First-principles data

Compound  Space group  Case  Theory  Remark  Average volume per atom [Å³ per atom]  expt.
Al4Se4TeS  Pmm2  -1.5% biaxial strain in the (100) plane  GGA-PBEsol  -  26.7  -
C4H5BrN2O  P-1  -1% biaxial strain in the (001) plane  HSE06+D3  -  11.2  unstrained C4H5BrN2O (P-1): volume = 11.53 Å³/atom (293 K, diffraction)
Sn4Cu3Ag9  Pm  -  SevenNet-0 (machine-learned potential)  -  18.2  -
AuNiBa4  C2/m  -  HSE  -  47.9  -
Zr5S4  I4/m  -  SevenNet-l3i5 (machine-learned potential)  -  21.2  -
Rb2TeCl4Br2  I4/mmm  +1.6% uniaxial strain along [110]  CHGNet 0.3.0 (machine-learned potential)  -  34.4  -
WMgZn2O6  P21/c  -  GGA-PBEsol  -  10.3  -
CoHf2Si2  C2/m  +3% biaxial strain in the (001) plane  SevenNet-0 (machine-learned potential)  -  16.1  -
TiCr2Ga5  I4/mmm  -  PET-OMat-S (machine-learned potential)  not the ground state  15.2  -
TiC  P-6m2  -  r²SCAN  -  10.8  TiC (Fm-3m): volume = 10.13 Å³/atom (diffraction)
ZnHg5S4Te2  P3m1  -  r²SCAN  -  28.0  -
CuAuInAlTe4  I-4  +0.8% biaxial strain in the (110) plane  r²SCAN  -  30.4  -